Simulation summary

VNaB2O6 in C2/c, monoclinic by a learned potential, on a structure that the potential relaxed and DFT didn't → equilibrium volume V_0 from ML force field relaxation only (no DFT relaxation) 10.77 Å³ per atom, MLIP formation energy (MLIP-relaxed structure, no DFT relaxation) -2.519 eV/atom, energy relative to competing phases from a machine-learning potential, on a geometry optimized with the potential but not with DFT 46 meV per atom
MnCaGe in Imm2, orthorhombic by a learned potential, on a structure that the potential relaxed and DFT didn't → equilibrium volume V_0 from ML force field relaxation only (no DFT relaxation) 22.67 Å³ per atom, MLIP formation energy (MLIP-relaxed structure, no DFT relaxation) -0.304 eV/atom, energy relative to competing phases from a machine-learning potential, on a geometry optimized with the potential but not with DFT 151 meV per atom [experiment: MnCaGe (P4/nmm): volume = 21.53 Å³/atom (diffraction)]
W2Ni3Li4O11 in P1, triclinic by a learned potential, on a structure that the potential relaxed and DFT didn't → equilibrium volume V_0 from ML force field relaxation only (no DFT relaxation) 9.65 Å³ per atom, MLIP formation energy (MLIP-relaxed structure, no DFT relaxation) -2.007 eV/atom, energy relative to competing phases from a machine-learning potential, on a geometry optimized with the potential but not with DFT 52 meV per atom
Li7GaSi2 in Amm2 by a learned potential, on a structure that the potential relaxed and DFT didn't → equilibrium volume V_0 from ML force field relaxation only (no DFT relaxation) 14.49 Å³ per atom, MLIP formation energy (MLIP-relaxed structure, no DFT relaxation) -0.269 eV/atom, energy relative to competing phases from a machine-learning potential, on a geometry optimized with the potential but not with DFT 18 meV per atom
Fe4AgAl8 in I4/mmm by a learned potential, on a structure that the potential relaxed and DFT didn't → equilibrium volume V_0 from ML force field relaxation only (no DFT relaxation) 14.36 Å³ per atom, MLIP formation energy (MLIP-relaxed structure, no DFT relaxation) -0.169 eV/atom, energy relative to competing phases from a machine-learning potential, on a geometry optimized with the potential but not with DFT 115 meV per atom
cobalt dioxide in P-3m1, trigonal by a learned potential, on a structure that the potential relaxed and DFT didn't → equilibrium volume V_0 from ML force field relaxation only (no DFT relaxation) 9.63 Å³ per atom, MLIP formation energy (MLIP-relaxed structure, no DFT relaxation) -0.924 eV/atom, energy relative to competing phases from a machine-learning potential, on a geometry optimized with the potential but not with DFT 189 meV per atom [experiment: CoO2 (Cm): volume = 10.12 Å³/atom (diffraction)]
Be2MgS4 in Pc, monoclinic by a learned potential, on a structure that the potential relaxed and DFT didn't → equilibrium volume V_0 from ML force field relaxation only (no DFT relaxation) 16.38 Å³ per atom, MLIP formation energy (MLIP-relaxed structure, no DFT relaxation) -1.204 eV/atom, energy relative to competing phases from a machine-learning potential, on a geometry optimized with the potential but not with DFT 57 meV per atom
Li4SbO5 in P-1, triclinic by a learned potential, on a structure that the potential relaxed and DFT didn't → equilibrium volume V_0 from ML force field relaxation only (no DFT relaxation) 9.25 Å³ per atom, MLIP formation energy (MLIP-relaxed structure, no DFT relaxation) -1.992 eV/atom, energy relative to competing phases from a machine-learning potential, on a geometry optimized with the potential but not with DFT 39 meV per atom
Cs3P7 in P41, tetragonal by a learned potential, on a structure that the potential relaxed and DFT didn't → equilibrium volume V_0 from ML force field relaxation only (no DFT relaxation) 32.82 Å³ per atom
Ir3Mn3GeB2 in P-62m, hexagonal by a learned potential, on a structure that the potential relaxed and DFT didn't → equilibrium volume V_0 from ML force field relaxation only (no DFT relaxation) 12.77 Å³ per atom, MLIP formation energy (MLIP-relaxed structure, no DFT relaxation) -0.235 eV/atom, energy relative to competing phases from a machine-learning potential, on a geometry optimized with the potential but not with DFT 103 meV per atom
RhLi3O3 in R-3m, rhombohedral by a learned potential, on a structure that the potential relaxed and DFT didn't → equilibrium volume V_0 from ML force field relaxation only (no DFT relaxation) 8.93 Å³ per atom, MLIP formation energy (MLIP-relaxed structure, no DFT relaxation) -1.615 eV/atom, energy relative to competing phases from a machine-learning potential, on a geometry optimized with the potential but not with DFT 114 meV per atom
CoTa2O6 in Pbcn by a learned potential, on a structure that the potential relaxed and DFT didn't → equilibrium volume V_0 from ML force field relaxation only (no DFT relaxation) 12.03 Å³ per atom, MLIP formation energy (MLIP-relaxed structure, no DFT relaxation) -2.686 eV/atom, energy relative to competing phases from a machine-learning potential, on a geometry optimized with the potential but not with DFT 51 meV per atom [experiment: CoTa2O6 (P42/mnm): volume = 11.43 Å³/atom (diffraction)]
Cs2Co5O10 in R-3m by a learned potential, on a structure that the potential relaxed and DFT didn't → equilibrium volume V_0 from ML force field relaxation only (no DFT relaxation) 16.03 Å³ per atom, MLIP formation energy (MLIP-relaxed structure, no DFT relaxation) -1.235 eV/atom, energy relative to competing phases from a machine-learning potential, on a geometry optimized with the potential but not with DFT 138 meV per atom
BaMnS2 in Cc by a learned potential, on a structure that the potential relaxed and DFT didn't → equilibrium volume V_0 from ML force field relaxation only (no DFT relaxation) 25.20 Å³ per atom, MLIP formation energy (MLIP-relaxed structure, no DFT relaxation) -1.680 eV/atom, energy relative to competing phases from a machine-learning potential, on a geometry optimized with the potential but not with DFT 135 meV per atom
trilithium heptaphosphide in P212121, orthorhombic by a learned potential, on a structure that the potential relaxed and DFT didn't → equilibrium volume V_0 from ML force field relaxation only (no DFT relaxation) 18.98 Å³ per atom, MLIP formation energy (MLIP-relaxed structure, no DFT relaxation) -0.413 eV/atom, energy relative to competing phases from a machine-learning potential, on a geometry optimized with the potential but not with DFT 7 meV per atom
VLi2PO4F2 in P1, triclinic by a learned potential, on a structure that the potential relaxed and DFT didn't → equilibrium volume V_0 from ML force field relaxation only (no DFT relaxation) 9.52 Å³ per atom, MLIP formation energy (MLIP-relaxed structure, no DFT relaxation) -2.824 eV/atom, energy relative to competing phases from a machine-learning potential, on a geometry optimized with the potential but not with DFT 38 meV per atom
lithium peroxide in C2/c, monoclinic by a learned potential, on a structure that the potential relaxed and DFT didn't → equilibrium volume V_0 from ML force field relaxation only (no DFT relaxation) 8.72 Å³ per atom, MLIP formation energy (MLIP-relaxed structure, no DFT relaxation) -1.614 eV/atom, energy relative to competing phases from a machine-learning potential, on a geometry optimized with the potential but not with DFT 30 meV per atom [experiment: Li2O2 (P63/mmc): formation enthalpy = -151.2 kcal/mol, or -1.639 eV/atom (298 K); LiO (P63/mmc): volume = 8.37 Å³/atom (diffraction)]
Pb2ZrReO6 in C2/m by a learned potential, on a structure that the potential relaxed and DFT didn't → equilibrium volume V_0 from ML force field relaxation only (no DFT relaxation) 13.26 Å³ per atom, MLIP formation energy (MLIP-relaxed structure, no DFT relaxation) -1.983 eV/atom, energy relative to competing phases from a machine-learning potential, on a geometry optimized with the potential but not with DFT 87 meV per atom
MoMgSb2 in Cmcm, orthorhombic by a learned potential, on a structure that the potential relaxed and DFT didn't → equilibrium volume V_0 from ML force field relaxation only (no DFT relaxation) 20.70 Å³ per atom, MLIP formation energy (MLIP-relaxed structure, no DFT relaxation) -0.100 eV/atom, energy relative to competing phases from a machine-learning potential, on a geometry optimized with the potential but not with DFT 143 meV per atom
AlTc2Si in P4/mmm, tetragonal by a learned potential, on a structure that the potential relaxed and DFT didn't → equilibrium volume V_0 from ML force field relaxation only (no DFT relaxation) 13.35 Å³ per atom, MLIP formation energy (MLIP-relaxed structure, no DFT relaxation) -0.357 eV/atom, energy relative to competing phases from a machine-learning potential, on a geometry optimized with the potential but not with DFT 168 meV per atom
Mg2P in Cmcm, orthorhombic by a learned potential, on a structure that the potential relaxed and DFT didn't → equilibrium volume V_0 from ML force field relaxation only (no DFT relaxation) 21.19 Å³ per atom, MLIP formation energy (MLIP-relaxed structure, no DFT relaxation) -0.552 eV/atom, energy relative to competing phases from a machine-learning potential, on a geometry optimized with the potential but not with DFT 129 meV per atom
Sn2Li9Si in Pm, monoclinic by a learned potential, on a structure that the potential relaxed and DFT didn't → equilibrium volume V_0 from ML force field relaxation only (no DFT relaxation) 16.51 Å³ per atom, MLIP formation energy (MLIP-relaxed structure, no DFT relaxation) -0.371 eV/atom, energy relative to competing phases from a machine-learning potential, on a geometry optimized with the potential but not with DFT 10 meV per atom
CdAsO2Cl in P1, triclinic by a learned potential, on a structure that the potential relaxed and DFT didn't → equilibrium volume V_0 from ML force field relaxation only (no DFT relaxation) 17.82 Å³ per atom, MLIP formation energy (MLIP-relaxed structure, no DFT relaxation) -1.383 eV/atom, energy relative to competing phases from a machine-learning potential, on a geometry optimized with the potential but not with DFT 7 meV per atom
TiNa2Te3O12 in R-3, rhombohedral by a learned potential, on a structure that the potential relaxed and DFT didn't → equilibrium volume V_0 from ML force field relaxation only (no DFT relaxation) 11.32 Å³ per atom, MLIP formation energy (MLIP-relaxed structure, no DFT relaxation) -1.580 eV/atom, energy relative to competing phases from a machine-learning potential, on a geometry optimized with the potential but not with DFT 68 meV per atom